{"compound": "2H-AlCuO2", "method": "optB86b-vdW+U", "volume per atom [Å3/atom]": 10, "measured": "volume 9.99 Å³/atom (diffraction)"}
{"compound": "orthorhombic FeGe2", "space_group": "Fmmm", "system": "biaxial ε∥ = -2%, (110) plane", "method": "CHGNet 0.3.0 (machine-learned potential)", "volume per atom [Å3/atom]": 14}
{"compound": "corundum-type V2O3", "space_group": "R-3c", "method": "PET-OMat-S (machine-learned potential)", "remark": "doubtful: it relaxed to a cell whose proportions differ from the given one's by over 8%", "volume per atom [Å3/atom]": 11, "measured": "volume 9.88 Å³/atom (diffraction)"}
{"compound": "tetragonal Zn4HgAs3", "space_group": "P4/mmm", "method": "optB88-vdW", "volume per atom [Å3/atom]": 22}
{"compound": "tetragonal PtW", "space_group": "P4/mmm", "method": "optB88-vdW", "volume per atom [Å3/atom]": 16}
{"compound": "CuZnO2", "space_group": "Ima2", "method": "SevenNet-0 (machine-learned potential)", "volume per atom [Å3/atom]": 12}
{"compound": "TiSnSe4", "space_group": "P2/m", "system": "-1% biaxial strain in the (100) plane", "method": "LDA", "volume per atom [Å3/atom]": 23}
{"compound": "monoclinic Al2GaN2P", "space_group": "P21", "system": "+3% [100] uniaxial strain", "method": "PBE", "volume per atom [Å3/atom]": 14}
{"compound": "rhombohedral Sr2BaP2O8", "space_group": "R-3m", "method": "PBE", "volume per atom [Å3/atom]": 14}
{"compound": "monoclinic AlMgSe2I", "space_group": "P2/m", "method": "TPSS", "volume per atom [Å3/atom]": 28}
{"compound": "ilmenite-type SnMnO3", "system": "biaxial ε∥ = +1.5%, (0001) plane", "method": "PET-OMat-S (machine-learned potential)", "volume per atom [Å3/atom]": 13, "measured": "unstrained SnMnO3 (R-3): volume 12.02 Å³/atom (diffraction)"}
{"compound": "monoclinic ZrCu2CaS4", "space_group": "Pc", "system": "biaxial ε∥ = +1.2%, (100) plane", "method": "PBEsol", "volume per atom [Å3/atom]": 17}
{"compound": "LaBiAl2O6", "space_group": "R32", "system": "+0.75% biaxial strain in the (0001) plane", "method": "PET-OMAD-S (machine-learned potential)", "volume per atom [Å3/atom]": 11}
{"compound": "tetragonal ordered In0.5Ga0.5Se", "space_group": "P4/mmm", "method": "r2SCAN", "volume per atom [Å3/atom]": 23}
{"compound": "trigonal ordered Ga0.5In0.5P", "space_group": "P3m1", "method": "PBE+D3(BJ)", "volume per atom [Å3/atom]": 23}
{"compound": "orthorhombic V2ZrNbSi4", "space_group": "Pmm2", "method": "PBEsol", "volume per atom [Å3/atom]": 15}
{"compound": "MoPdGe", "space_group": "P-62m", "system": "+3% biaxial strain in the (10-10) plane", "method": "PET-OMat-S (machine-learned potential)", "volume per atom [Å3/atom]": 16}
{"compound": "akimotoite (MgSiO3)", "space_group": "R-3", "method": "LDA", "volume per atom [Å3/atom]": 9, "measured": "volume 8.75 Å³/atom (diffraction)"}
{"compound": "γ-GaSe", "method": "SevenNet-0+D3(BJ) (machine-learned potential)", "volume per atom [Å3/atom]": 25, "measured": "GaSe (P63/mmc): volume 24.13 Å³/atom (diffraction)"}
{"compound": "trigonal AlInYN3", "space_group": "P-3m1", "system": "P-3m1 ordering, 0% unlike pairs", "method": "r2SCAN", "volume per atom [Å3/atom]": 12}
{"compound": "cubic ZnNi4Zr", "space_group": "F-43m", "system": "biaxial ε∥ = +1.6%, (110) plane", "method": "PBEsol", "volume per atom [Å3/atom]": 13}
{"compound": "tetragonal Au2Ag", "space_group": "I4/mmm", "method": "PBEsol", "volume per atom [Å3/atom]": 17}
{"compound": "trigonal WZrHf2N4", "space_group": "P3m1", "system": "at 5 gigapascals", "method": "PET-OMat-S (machine-learned potential)", "volume per atom [Å3/atom]": 12}
{"compound": "orthorhombic Ni2DyAs4", "space_group": "Fddd", "method": "PBE", "volume per atom [Å3/atom]": 19}